GGA-PBEsol run on TaFeAuAl (F-43m) (remark: not the ground state) finished: magnetization M = 0.4 μB/atom
CAM-B3LYP run on InGa3AlAs2Sb3 (Cm) finished: calculated E_g^dir = 3.361 eV
HSE12s run on rhombohedral MgSc2Se (R-3m) finished: density of states N(E) averaged over approximately E_F ± 0.2 eV = 0.643 states/eV per atom, mean Fermi speed = 4.092 10⁵ m/s
r²SCAN run on hexagonal CrP2 (P63/mmc) finished: CBM effective mass = 0.61 m0
MACE-MPA-0+D3(BJ) (machine-learned potential) run on rhombohedral ScInS2 (R-3m) finished: lowest optical-branch frequency at the BZ center (negative for an imaginary mode) = 51.89 1/cm
DFT-LDA run on rock-salt LiH finished: Voigt–Reuss–Hill shear modulus = 49.08 GPa, aggregate Young's modulus Y (VRH) = 105.2 GPa, stiffness matrix element C11 = 102.0 GPa, stiffness matrix element C12 = 10.54 GPa, stiffness matrix element C44 = 51.46 GPa, Poisson's ratio from the Hill-averaged bulk and shear moduli = 0.072 [experiment: shear modulus 36 GPa (isotropic average of measured elastic constants), Young's modulus 79.3 GPa (polycrystal, 298 K, 7Li isotope, Voigt average of single-crystal constants, ultrasound), C11 67.2 GPa (B1, single crystal, 298 K), C12 15 GPa (single crystal, 298 K, natural Li isotopes, adiabatic), C44 42.4 GPa (single crystal, ultrasonic sound velocity), Poisson's ratio 0.089 (polycrystal, 298 K, 7Li isotope, Voigt average of single-crystal constants, ultrasound)]
optB88-vdW run on tetragonal SrPtGe3 (I4mm) (remark: without LO-TO splitting) finished: highest-frequency Γ mode without LO–TO splitting = 206 1/cm
LDA (VWN) run on cubic NbAlCo4 (F-43m) finished: density of states N(E) averaged over approximately E_F ± 0.2 eV = 1.213 states/eV per atom, largest single-site spin moment (m_max) = 0.000 μB
r²SCAN+rVV10 run on monoclinic Fe5Rh (C2/m) (remark: doubtful: it includes the strain energy of another functional's geometry) finished: formation energy from the elements = -0.1 eV/atom
GGA-PBEsol run on monoclinic Lu3CuAg2O6 (C2/m) finished: average high-frequency dielectric constant = 5.358, static refractive index n(0) averaged over directions = 2.315
GGA-PBEsol run on CsCdTlCl6 (P312), +1.5% biaxial strain in the (0001) plane, other dimensions held (remark: without LO-TO splitting) finished: highest-frequency Γ mode without LO–TO splitting = 238 1/cm
HSE run on trigonal Ga2AlBSb4 (P3m1), -1% (0001) biaxial strain finished: calculated electronic band gap = 0.0 eV